At the DFT-PBEsol level, wurtzite CdSe (P63mc) (+0.75% biaxial strain in the (0001) plane) shows a mean atomic volume of 28.2 Å³ per atom. In the lab, unstrained CdSe (P63mc) shows a volume of 28.05 Å³/atom (diffraction). According to DFT (r2SCAN), SnHg3Se3Te (Pm) (remark: doubtful: it includes the strain energy of another functional's geometry) has a formation enthalpy of -0.17 eV/atom.